Ca3Cd2Cu2As4 (P-3m1); PBEsol; cell volume per atom: 21.0 A^3/atom
LaAuGa2 (R-3m), biaxially strained by -3% in the (0001) plane; PET-MAD-S 1.6 (machine-learned potential); cell volume per atom: 21.3 A^3/atom
zinc-blende cadmium sulfide (F-43m), -0.5% strain applied along the [001] axis; Stillinger-Weber (force field); cell volume per atom: 24.8 A^3/atom; vs measured: unstrained CdS (F-43m): volume 24.81 Å³/atom (diffraction)
W2Ta (Cmcm); HISS; cell volume per atom: 16.4 A^3/atom
ZnSbI (Cmcm); rVV10; cell volume per atom: 34.8 A^3/atom
HfZrGe2As2 (P4mm); PBEsol; cell volume per atom: 18.2 A^3/atom
monoclinic aluminum niobate (C2/m); PBEsol; cell volume per atom: 11.8 A^3/atom
ZnSn (P-6m2); MS2; cell volume per atom: 21.1 A^3/atom
Cd3ZnSe4 (Amm2); r2SCANh; cell volume per atom: 27.1 A^3/atom
ordered Hf0.5Ti0.5Mo3 (Cmmm); SOGGA; cell volume per atom: 15.7 A^3/atom
Cs2AcLaSe2S2 (P2/m); r2SCAN+SOC; cell volume per atom: 36.0 A^3/atom
B6P2AsSb3 (P3m1); r2SCAN+rVV10; cell volume per atom: 15.1 A^3/atom
MnC2N2S2 (P-1); r2SCAN+rVV10; cell volume per atom: 17.4 A^3/atom; vs measured: MnC2N2S2 (C2/m): volume 18.02 Å³/atom (2 K, diffraction)
AsP3 (P-3m1); r2SCAN+D3(BJ); cell volume per atom: 22.2 A^3/atom
Ta4ZnC2S (P-6m2); HSE06; cell volume per atom: 13.9 A^3/atom
NiLi7 (Fm-3m); LDA; cell volume per atom: 14.7 A^3/atom
BaSnBiTaO6 (Cm); HSE06; cell volume per atom: 16.3 A^3/atom
SrTiN2 (R-3m); PET-MAD-S 1.6 (machine-learned potential); cell volume per atom: 12.8 A^3/atom
Al3P2As (I-4m2), biaxially strained by +1% in the (110) plane; GFN1-xTB (tight binding); cell volume per atom: 21.7 A^3/atom
iridium diboride (Pmmn); MACE-MPA-0 (machine-learned potential) (remark: doubtful: it relaxed to a cell whose proportions differ from the given one's by over 8%); cell volume per atom: 9.4 A^3/atom
HfRu2Sb (P4/mmm); PBEsol; cell volume per atom: 16.4 A^3/atom
Zr4NiPd (P4/mmm); r2SCAN+rVV10; cell volume per atom: 19.1 A^3/atom
MoZn3 (P4/mmm); LDA; cell volume per atom: 13.6 A^3/atom
VSnS3Se (Pm); r2SCAN+D3(BJ); cell volume per atom: 21.4 A^3/atom
NbW2MoB4 (Amm2); PBEsol; cell volume per atom: 10.4 A^3/atom
NiSc (Cmcm); AM05; cell volume per atom: 16.0 A^3/atom; vs measured: NiSc (Pm-3m): volume 15.94 Å³/atom (diffraction)
Ga (R-3m), at 1 GPa; r2SCAN; cell volume per atom: 21.3 A^3/atom; vs measured: Ga (Cmcm) at ambient pressure: volume 18.63 Å³/atom (220 K, diffraction)
ZnNi2Ga (Fm-3m); AM05; cell volume per atom: 11.6 A^3/atom
Hf4NbVC6 (C2/m); SOGGA11; cell volume per atom: 11.9 A^3/atom
InGa3PSb3 (Pmm2); r2SCAN; cell volume per atom: 28.0 A^3/atom
Y2HfTiN2O4 (C2); mBEEF; cell volume per atom: 12.2 A^3/atom
MgIn2SnS4 (I-42m); PET-OMAD-S (machine-learned potential); cell volume per atom: 23.6 A^3/atom